Simulation summary

With r²SCAN, we obtain for Nb incorporated on the Ta sublattice in monoclinic lanthanum orthotantalate [P2₁/c] (on 1 of 4 sublattice sites) a substitution energy of 0.8 eV.
Calculations on Rh₂AgSe₄ [I4₁/amd] with HSE06 yield a density of states within about 0.4 eV of the Fermi level of 0.404 states/eV per atom.
With HSE06, we obtain for clinopyroxene NaMnGe₂O₆ a lattice constant a of 9.859 Å, a lattice constant b of 8.744 Å, a lattice constant c of 5.644 Å and a β of the conventional cell of 105.5 °. As measured, it has a = 9.859, b = 8.751, c = 5.572 Å (single crystal, 153 K, single-crystal X-ray diffraction, on the paper's own axes).
Calculations on Ta₂NbW₃Mo₆ [Immm] with r2SCAN+SOC (remark: doubtful: it includes the strain energy of another functional's geometry) yield a formation energy of -0.1 eV per atom.
Calculations on a neutral vacancy on the Pd sublattice (8-fold site) in PtPd₃In₄ [R-3m] (32-atom host supercell, chemical potentials taken from the elemental phases) with PET-MAD-S 1.6 (machine-learned potential) yield a formation energy of 0.8 eV.
With HSE06, we obtain for a (001) surface slab of MgLa₃Al (~11 Å thick ({110} of the parent tetragonal lattice), outermost La replaced by Lu) a theoretical band gap of 0.0 eV.
With r2SCAN+D3(BJ), we obtain for Cl incorporated on the S sublattice (site 1 of 3) in NbW₃S₃Se₅ [P3m1] (on 1 of 9 sublattice sites) a density of states within about 0.4 eV of the Fermi level of 0.302 states/eV per atom.
Calculations on La2Zn6SiGe [Amm2] with r2SCAN+SOC yield a density of states within about 0.4 eV of the Fermi level of 0.264 states/eV per atom and an energy of mixing from LaZn3Si and LaZn3Ge in the I4mm structure of -0.059 meV/atom.